Computed values

AgAuCuSbS4 (P222) | hybrid DFT (HSE06) | calculated minimum direct band gap 1.980 eV | hole conductivity effective mass (directional harmonic mean) 0.830 mₑ
InAlPAs (P2221) | mBEEF | calculated minimum direct band gap 1.717 eV
CsTlBr2 (R-3m) | DFT (LDA) | calculated minimum direct band gap 3.034 eV
Cu2GeS3 (Imm2), +2.4% uniaxial strain along [001] | r²SCAN+rVV10 (remark: doubtful: the gap is so narrow that the bands may be crossed or inverted) | calculated minimum direct band gap 0.045 eV [lab value: unstrained Cu2GeS3 (Cc): band gap = 1.59 eV (exciton photoluminescence)]